- LiScAlBiO6 (space group R3, rhombohedral): r2SCAN density 5.815 g/cm³, mean distance to the nearest neighbour 1.971 Å, lattice constant a 5.239 Å, lattice constant c 13.84 Å, mean distance from Sc to its 6 nearest neighbours 2.126 Å, mean distance from Al to its 6 nearest neighbours 1.938 Å
- MgHg4SeTe4 (space group Imm2, orthorhombic): r2SCAN longest distance from Hg to its first shell of neighbours 2.845 Å
- SbSBr (antimony sulfobromide) (space group C2/m, monoclinic), under an applied pressure of 2 GPa: LDA calculated band gap 0.94 eV; vs experimental value: SbSBr (Pnma) at ambient pressure: optical gap 2.2 eV (approximate, light absorption)
- ScInNb2O8 (space group P2, monoclinic): r2SCAN0 (remark: doubtful: it includes the strain energy of another functional's geometry) energy of mixing from InNbO4 and ScNbO4 in the P2/c structure 3.120 meV/atom
- LaZrCo2Si2 (space group P-3m1, trigonal), (0001)-plane biaxial strain: -2%: r2SCAN lowest optical phonon at the zone centre (negative if imaginary) 71.72 cm⁻¹
- Au3Cu (space group I4/mmm, tetragonal), (100)-plane biaxial strain: +1.2%: EAM (force field) volume 15.3 Å³/atom; vs experimental value: unstrained Au3Cu (Pm-3m): volume 15.58 Å³/atom (diffraction)
- TiTaSi (space group P4/nmm, tetragonal): TM density of states within about 0.2 eV of the Fermi level 0.571 states/eV per atom
- W5Nb3 (space group P-4m2, tetragonal): PET-MAD-S 1.6 (machine-learned potential) formation energy 0.15 eV/atom